DFT results

MACE-MPA-0 (machine-learned potential) gives ordered HgSn$_{0.5}$Ge$_{0.5}$AsP [C2] (1/1 SL) a volume of 26.1 Å³/atom.
evGW@r²SCAN gives ZnInAsS [R3m] a calculated band gap of 1.01 eV.
DFT-HSE06 gives ScAgCuIn [F$\bar{4}$3m] a Poisson's ratio (Hill average) of 0.325.
PET-OMat-S (machine-learned potential) predicts that NaCuClI [P3m1] has an elastic constant C11 of 37.94 GPa, an elastic constant C12 of 23.78 GPa, an elastic constant C13 of 16.42 GPa, an elastic constant C33 of 27.62 GPa, an elastic constant C44 of 0.03 GPa and a highest zone-centre vibration of the computed cell of 222.8 cm⁻¹.
DFT-PBEsol gives ordered Hf$_{0.5}$Zr$_{0.5}$TaGe [I4mm] a density of states within about 0.4 eV of the Fermi level of 0.486 states/eV per atom.
PET-MAD-S 1.6 (machine-learned potential) gives Zr$_{4}$Ta$_{2}$BiSb [P4/mmm] (1/1 SL) a shear modulus (Hill average) of 48.42 GPa, a Young's modulus (Hill average) of 126.1 GPa, an elastic constant C11 of 172.1 GPa, an elastic constant C12 of 83.45 GPa, an elastic constant C13 of 75.14 GPa and an elastic constant C33 of 150.6 GPa.
Measurements on AgAlO2 (P63/mmc) find a volume of 11.09 Å³/atom (diffraction). DFT-r2SCAN predicts that delafossite AgAlO$_{2}$ [R$\bar{3}$m] has a volume of 11.0 Å³/atom.
SevenNet-0 (machine-learned potential) predicts that ordered YCo$_{2}$Si$_{0.5}$Ge$_{0.5}$ [Amm2] (1/1 SL) has a bulk modulus of 135 GPa.
DFT-r2SCAN gives MgZrCo$_{2}$Ni$_{2}$ [Imm2] (1/1 SL) (remark: doubtful) a bulk modulus of 149 GPa.
DFT-r2SCAN gives TiCoNiAl$_{2}$ [Pm] (1/1 SL) a density of states within about 0.4 eV of the Fermi level of 0.745 states/eV per atom, a spin polarisation near the Fermi level of -14.05 % and a largest spin moment on one atom of 1.174 μB.
TASK gives ordered TiZn$_{0.5}$Cd$_{0.5}$Mg$_{2}$ [P4/mmm] (1/1 SL) (remark: not the ground state) a net moment of 0.51 μB/atom.
DFT (LDA) predicts that Co$_{3}$Ni$_{3}$Pt$_{2}$ [Pmmm] (1/1 SL) has a net moment of 0.97 μB/atom.
r²SCAN+D3(BJ) predicts that a 2D form of ordered In$_{0.5}$Ga$_{0.5}$Se (bilayer, 180° twist, Se on top of Se) (remark: doubtful) has an ionization energy of 5.70 eV.
DFT-r2SCAN gives Ti2AgAu [Pmm2] (3 + 3 superlattice) an energy of formation of -0.22 eV/atom.
LAK predicts that ordered GeSe$_{0.25}$S$_{0.25}$Te$_{0.5}$ [Pm] (1/1 SL) has a median energy of the optical transitions of 2.874 eV.
PET-OMAD-S (machine-learned potential) predicts that Sc2Zr3Ti3P4 [Pmn21] (2 + 2 superlattice) has a bulk modulus of 129 GPa.
DFT (LDA) predicts that V$_{2}$CoNiSi$_{2}$ [P$\bar{3}$m1] (2/2 SL) has a density of states within about 0.4 eV of the Fermi level of 0.974 states/eV per atom.
DFT-PBEsol predicts that GdScCu4 [Pmma] (1 + 1 superlattice) has an energy of formation of -0.22 eV/atom.
DFT-r2SCAN predicts that ordered WSi$_{0.5}$Ge$_{1.5}$ [Amm2] has a bulk modulus of 200 GPa.
DFT-r2SCAN gives Hf$_{3}$Nb$_{3}$Sn$_{2}$ [R32] (1/1 SL) a density of 10.87 g/cm³, a mean distance to the nearest neighbour of 2.791 Å, a lattice constant a of 7.667 Å, a lattice constant c of 9.465 Å, a mean distance from Hf to its 14 nearest neighbours of 3.166 Å and a mean distance from Nb to its 14 nearest neighbours of 3.152 Å.
TASK predicts that IrCd$_{2}$Sn$_{2}$ [Aea2] (1/1 SL) has a density of states within about 0.4 eV of the Fermi level of 0.435 states/eV per atom.
DFT-r2SCAN gives ordered Mg$_{0.75}$Zn$_{0.25}$Se$_{0.5}$S$_{0.5}$ [Cmm2] (1/1 SL) a median energy of the optical transitions of 6.991 eV.
GW (G0W0@HSE06) predicts that Ba$_{2}$CPNBr$_{2}$ [Cm] has a calculated band gap of 4.68 eV.
DFT-r2SCAN gives Ga$_{2}$BiSb [P$\bar{4}$m2] (2/2 SL) a volume of 30.4 Å³/atom.
r²SCAN+D3(BJ) gives BaHOBr [P6$_{3}$mc] a calculated band gap of 5.13 eV.
DFT-r2SCAN gives CuSiAsS [R3m] a volume of 19.0 Å³/atom.
PET-OMAD-S (machine-learned potential) gives Nb$_{4}$PdIn [Cmmm] an energy of formation of -0.17 eV/atom.
MACE-MPA-0 (machine-learned potential) predicts that Hf$_{3}$Zr$_{3}$FeSe$_{2}$ [P$\bar{6}$2m] (1/1 SL) has a volume of 19.3 Å³/atom.
PET-OMat-S+D3(BJ) (machine-learned potential) gives AgPN$_{2}$ [I$\bar{4}$2d] a volume of 11.0 Å³/atom.
DFT-r2SCAN predicts that PbGe$_{3}$C [Imm2] (remark: doubtful) has a density of states within about 0.4 eV of the Fermi level of 0.243 states/eV per atom.
MACE-MPA-0 (machine-learned potential) predicts that TiCo [Pm$\bar{3}$m] has a volume of 13.3 Å³/atom.
SG4 predicts that Hf$_{2}$TaWSi$_{2}$ [Pmn2$_{1}$] (2/2 SL) has an energy of formation of -0.79 eV/atom.